Simulation summary

compound	symmetry	case	theory	remark	result	observed
MnSnTa₂O₈	C2/m, No. 12	spins ferromagnetic	DFT (PBEsol)	-	formation enthalpy -2.21 eV/atom	-
FeF3	Pm-3m	-0.8% biaxial strain in the (001) plane	DFT-LDA	-	maximum local spin moment 4.046 μB; ΔE vs. the undeformed cell 1.618 meV/atom; direction-averaged in-plane stress σip (positive for tension) -2.561 GPa	unstrained FeF3 (pyrochlore, Fd-3m): ordered moment = 3.32 μB (for Fe, neutron diffraction)
Y₃GeN₃O₂	Fmm2, No. 42	on the lattice of La3GeN3O2	HSE06@PBE	doubtful: a control may not isolate what it is meant to, or may not be quite as described	calculated band-gap energy 3.74 eV	-
diantimony tritelluride	-	atomically thin sheet	DFT (PBEsol)	doubtful	harmonic average of the effective mass of holes over crystal directions 0.670 m0	-
CrI3	-	sheet, +0.75% biaxial strain in its plane	DFT (PBEsol)	-	VBM depth below vacuum 5.68 eV	-
Ta₂As₃P	Cm, No. 8	-2% uniaxial strain along [001]	DFT (PBEsol)	-	lowest optical-branch frequency at the BZ center (negative for an imaginary mode) 124.6 1/cm	-
RbGeBr2I	P4/mmm	-	PET-OMAD-S (machine-learned potential)	-	lowest optical-branch frequency at the BZ center (negative for an imaginary mode) -77.28 1/cm	-
AgMo₇	Im3̄m, No. 229	-	EAM (force field)	-	lowest optical-branch frequency at the BZ center (negative for an imaginary mode) 130.4 1/cm	-
MgPb₂S₂Se	Immm, No. 71	-1.2% biaxial strain in the (001) plane	DFT (PBE)	without LO-TO splitting	maximum zone-center phonon frequency (no LO-TO splitting) 206 1/cm	-
Pb₂GeSn	P3m1, No. 156	-	revPBE	-	formation enthalpy 0.20 eV/atom	-
GeSiN₂O	P2₁, No. 4	+2.25% biaxial strain in the (100) plane	DFT (PBE)	-	cell parameter a 5.365 Å; cell parameter along the b axis 5.142 Å; c 5.551 Å; density 3.529 g/cc; average nearest-neighbour interatomic distance 1.715 Å; smallest first-neighbour distance of silicon 1.642 Å	-
TiAsCl	P3m1, No. 156	+2% biaxial strain in the (0001) plane	DFT-LDA	-	calculated minimum direct energy gap 0.892 eV	-
Be₃VO₄	Pm3̄m, No. 221	-	DFT (PBEsol)	-	magnetization M 0.00 μB per atom	-
SrInSn	Pnma, No. 62	-	MACE-MPA-0 (machine-learned potential)	without LO-TO splitting	maximum zone-center phonon frequency (no LO-TO splitting) 116 1/cm	-
Ni₂Cu₃	C2/m, No. 12	-	MACE-MPA-0 (machine-learned potential)	-	formation enthalpy 0.02 eV/atom	-
AuAlAsI	R3m, No. 160	+1.6% biaxial strain in the (0001) plane	RPBE	-	calculated band-gap energy 1.04 eV	-
CaIn₂Si₂	P4mm, No. 99	+1.5% uniaxial strain along [001]	DFT (PBEsol)	doubtful	DOS within ~0.2 eV of EF 0.164 states/eV per atom	-
InYN2	R3m	-	TPSS	doubtful	harmonic average of the effective mass of holes over crystal directions 0.828 m0	-
InGe	I4̄m2, No. 119	-	DFT (PBEsol)	-	DOS within ~0.2 eV of EF 0.493 states/eV per atom; mean carrier speed at the Fermi energy 10.34 10⁵ m/s	-
Cd₂STe	P3m1, No. 156	-	PET-OMAD-S (machine-learned potential)	without LO-TO splitting	maximum zone-center phonon frequency (no LO-TO splitting) 257 1/cm	-
elemental tin	P6₃/mmc, No. 194	+1.6% biaxial strain in the (11-20) plane	vdW-DF-cx	-	mean atomic volume 36.7 Å³/atom	unstrained Sn (I41/amd): volume = 27.05 Å³/atom (diffraction)
Tl₃CoF₆	I4/mmm, No. 139	-	r2SCAN meta-GGA	-	magnetization M 0.00 μB per atom	-
LiAgCl2	P4/mmm	-	DFT (PBE)	doubtful	harmonic average of the effective mass of holes over crystal directions 0.666 m0	-
Ti₂Pt₂SiGe	P4̄m2, No. 115	-	DFT (PBEsol)	without LO-TO splitting	maximum zone-center phonon frequency (no LO-TO splitting) 339 1/cm	-